First-principles data

PET-MAD-S 1.6 (machine-learned potential) predicts that NiTi in P21/m (-3% biaxial strain in the (010) plane) has a V/N of 13.3 Å³/atom. Measurements on unstrained NiTi (P21/m) find a volume of 13.69 Å³/atom (diffraction).
optB88-vdW predicts that β-BiI in C2/m has a V/N of 41.4 Å³/atom. Measurements on it find a volume of 39.78 Å³/atom (diffraction).
PET-OMat-S (machine-learned potential) gives CuPt-type GaAs$_{0.5}$Sb$_{0.5}$ (ε$_{biax}$ = -2.25% in the (0001) plane) a V/N of 26.0 Å³/atom.
PET-MAD-S 1.6 (machine-learned potential) gives rutile (TiO$_2$) (ε$_{biax}$ = -1.5% in the (110) plane) a V/N of 10.1 Å³/atom. In experiments on unstrained TiO2 (P42/mnm), the volume is 10.41 Å³/atom (diffraction).
r2SCAN predicts that double perovskite TaInBa$_2$O$_6$ has a V/N of 14.4 Å³/atom.
PET-OMAD-S (machine-learned potential) predicts that AuPt in P4/mmm (ε$_{biax}$ = -0.5% in the (110) plane) has a V/N of 15.9 Å³/atom.
r²SCAN+D3(BJ) predicts that Cd4SSeTe2 in #6 (at 2 GPa) has a V/N of 29.4 Å³/atom.
PBEsol gives Cu$_2$CdMgO$_4$ in P4mm a V/N of 13.4 Å³/atom.
CHGNet 0.3.0 (machine-learned potential) predicts that monoclinic Cu2GeS3 in Cc (-1% biaxial strain in the (001) plane) has a V/N of 18.6 Å³/atom.
vdW-DF predicts that palmierite-type V$_2$Sr$_3$O$_8$ (uniaxially strained by +2.4% along [0001]) has a V/N of 15.2 Å³/atom. When unstrained V2Sr3O8 (R-3m) is measured, the volume is 14.10 Å³/atom (diffraction).
r2SCAN gives Te$_3$MoO$_{12}$ in P4/m a V/N of 12.8 Å³/atom.
PET-MAD-S 1.6 (machine-learned potential) predicts that Zr$_2$As$_3$PS$_{12}$ in Pm has a V/N of 26.8 Å³/atom.
EAM (force field) gives Ni$_3$Pd$_2$ in R$\bar{3}$m a V/N of 12.8 Å³/atom.
PET-OMat-S (machine-learned potential) predicts that Pd$_3$Ir in P$\bar{6}$m2 (P = 6 GPa) has a V/N of 14.6 Å³/atom.
LDA predicts that CdZn2PSb in P4mm has a V/N of 21.2 Å³/atom.
PBE gives NiPtSi in P6$_3$/mmc a V/N of 12.8 Å³/atom.